Computed values

Experiment gives NiGa (Pm-3m) a formation enthalpy of -89.81 kJ/mol, or -0.4654 eV/atom (powder, 298 K, direct synthesis calorimetry). At the PBE+D3 level, B2 NiGa shows an E$_{f}$ of -0.42 eV/atom.
According to DD-RSH-CAM with spin-orbit coupling, monoclinic CsSbS$_{2}$ (space group P2$_{1}$/c, #14) (on the r2SCAN+rVV10 structure) has a calculated bandgap of 3.21 eV.
At the revPBE+D3 level, monoclinic LiYbW$_{2}$O$_{8}$ (space group P2/c, #13) shows a net magnetization of 0.08 μB per atom.
Experimentally, Cs2AgBiCl6 (Fm-3m) has a = 10.751 Å (single crystal, 293 K, single-crystal X-ray diffraction). According to r2SCAN+rVV10, elpasolite Cs$_{2}$AgBiCl$_{6}$ has a lattice constant a of 10.719 angstrom.
In the lab, TiSi2 (Fddd) shows a bulk modulus of 148.9 GPa (single crystal, Hill average of Nakamura's measured elastic constants). At the r2SCAN+rVV10 level, C54 TiSi$_{2}$ (space group Fddd, #70) shows a bulk modulus K of 152 GPa.
According to DFT-PBE, Pd2ZrIn (space group Fm-3m) has an E$_{f}$ of -0.70 eV/atom.
According to PBE+D3, NaCl-type YbS has a shear modulus of a randomly oriented polycrystal of 56.1 GPa, an aggregate Young's modulus of 132 GPa, an isotropic Poisson's ratio of 0.180, an elastic stiffness constant C$_{11}$ of 193 GPa, an elastic stiffness constant C$_{12}$ of 7.0 GPa and an elastic stiffness constant C$_{13}$ of 7.0 GPa.
Measurements on CaMg2 (P63/mmc) find a = 6.239, c = 10.146 Å (hexagonal). At the DFT-PBEsol level, C14 CaMg$_{2}$ shows a lattice constant a of 6.196 angstrom and a unit cell dimension c of 9.950 angstrom.
In experiments on ZnS (P63mc), a = 3.811, c = 6.234 Å (wurtzite, artificial material, X-ray diffraction). According to DFT-r2SCAN, wurtzite ZnS (space group P63mc) has a lattice constant a of 3.806 angstrom and a unit cell dimension c of 6.245 angstrom.
According to vdW-DF2, rhombohedral RbClO$_{3}$ (space group R3m, #160) (remark: without LO-TO splitting) has a highest-frequency Γ mode without LO–TO splitting of 795 cm⁻¹.
In experiments on TaV2 (Fd-3m), the shear modulus is 47.8 GPa (10 K, resonant ultrasound spectroscopy) and the Poisson's ratio is 0.375 (300 K, resonant ultrasound spectroscopy). In experiments on TaV2 (alloy, Im-3m), the Young's modulus is 143.8 GPa (295 K, resonant ultrasound spectroscopy). At the rVV10 level, TaV$_{2}$ Laves phase (space group Fd$\bar{3}$m, #227) shows a shear modulus of a randomly oriented polycrystal of 37.2 GPa, an aggregate Young's modulus of 105 GPa, an isotropic Poisson's ratio of 0.412, an elastic stiffness constant C$_{11}$ of 260 GPa, an elastic stiffness constant C$_{12}$ of 168 GPa and an elastic stiffness constant C$_{13}$ of 168 GPa.
According to r2SCAN+rVV10, rhombohedral Ba$_{3}$V$_{2}$O$_{8}$ (space group R$\bar{3}$m, #166) (remark: the highest of several in any direction) has a Γ-point LO phonon wavenumber of 938 cm⁻¹.
At the HSE06+D3 level, trigonal RbFeMo$_{2}$O$_{8}$ (space group P$\bar{3}$m1, #164) (remark: D3 may have made this false) shows a cell volume per atom of 17.0 Å^3/atom.
Measurements on K2Ca(CO3)2 (R-3m) find a = 5.38, c = 18.12 Å (X-ray diffraction). According to HSEsol, rhombohedral K$_{2}$Ca(CO$_{3}$)$_{2}$ (space group R$\bar{3}$m, #166) has a lattice constant a of 5.330 angstrom and a unit cell dimension c of 18.038 angstrom.
According to r2SCAN+rVV10, orthorhombic perovskite SrHfO$_{3}$ (space group Pnma, #62) has a cohesive energy per atom of 7.15 eV/atom.
As measured, CrO2 (P42/mnm) has a saturation moment per atom of 0.67 μB (rutile, 0 K). According to DFT-r2SCAN, rutile CrO$_{2}$ has a net magnetization of 0.67 μB per atom.